* monoclinic ordered AlP0.5As0.5 (space group Cm): DFT (PBE) theoretical smallest valence-to-conduction band gap at the same k-point 1.720 eV
* AlAs, nanosheet: HSE06@PBE theoretical smallest valence-to-conduction band gap at the same k-point 3.076 eV
* hexagonal InNbC2 (space group P63mc), +2.4% biaxial strain in the (11-20) plane: HSE06@PBE theoretical smallest valence-to-conduction band gap at the same k-point 1.665 eV
* ferroelectric orthorhombic ZrO2, -3% biaxial strain in the (001) plane, other dimensions held: LDA (VWN) theoretical smallest valence-to-conduction band gap at the same k-point 3.826 eV [experimental value: unstrained ZrO2 (monoclinic, P21/c): smallest direct gap 5.3 eV (electron energy loss spectroscopy)]
* monoclinic Zr3Si3N8 (space group C2), at 12 GPa: HSE06@PBE theoretical smallest valence-to-conduction band gap at the same k-point 2.796 eV
* AlNbO4 (space group P-421m): HSE06@PBE theoretical smallest valence-to-conduction band gap at the same k-point 4.990 eV
* Li4NCl (space group R-3m), -3% biaxial strain in the (0001) plane, other dimensions held: DFT (PBE) theoretical smallest valence-to-conduction band gap at the same k-point 2.027 eV
* cubic MgTe (space group Fm-3m): HSE06@PBE theoretical smallest valence-to-conduction band gap at the same k-point 2.945 eV [experimental value: MgTe (F-43m): band gap 3.5 eV (quoted in the Experimental column of Table 1)]
* tetragonal LuBiGa2O6 (space group P4/mmm): HSE06@PBE theoretical smallest valence-to-conduction band gap at the same k-point 3.799 eV
* Sn2BiNbO6, nanosheet, +0.8% biaxial strain in its plane: HSE06 hybrid DFT theoretical smallest valence-to-conduction band gap at the same k-point 3.846 eV
* beta-Si3N4 (space group P63/m): AM05 theoretical smallest valence-to-conduction band gap at the same k-point 4.370 eV [experimental value: Si3N4 (cubic spinel, Fd-3m): band gap 4.8 eV (powder, soft X-ray absorption and emission spectroscopy)]
* Cd4SSeTe2 (space group Pm), -1.5% biaxial strain in the (001) plane: r2SCAN meta-GGA theoretical smallest valence-to-conduction band gap at the same k-point 0.572 eV
* trigonal ordered Sc0.5Ga0.5N (space group P3m1): GW (G₀W₀@PBE) theoretical smallest valence-to-conduction band gap at the same k-point 2.840 eV
* In2GaAlN4 (space group Pc), +1.6% biaxial strain in the (001) plane, other dimensions held: HSE06@PBE theoretical smallest valence-to-conduction band gap at the same k-point 1.783 eV
* tetragonal MgAs2O6 (space group P-421m): PBE0@PBE theoretical smallest valence-to-conduction band gap at the same k-point 2.492 eV
* monoclinic AlB2N3 (space group Cm), +2.4% biaxial strain in the (001) plane: rev-vdW-DF2 theoretical smallest valence-to-conduction band gap at the same k-point 3.240 eV